How well do first-principles methods describe Cu2P8Se3Br2 (Pbcm)?

Volume. Calculations give 24.05 Å³/atom with r2SCAN+rVV10. In the lab it is 24.20 Å³/atom (diffraction).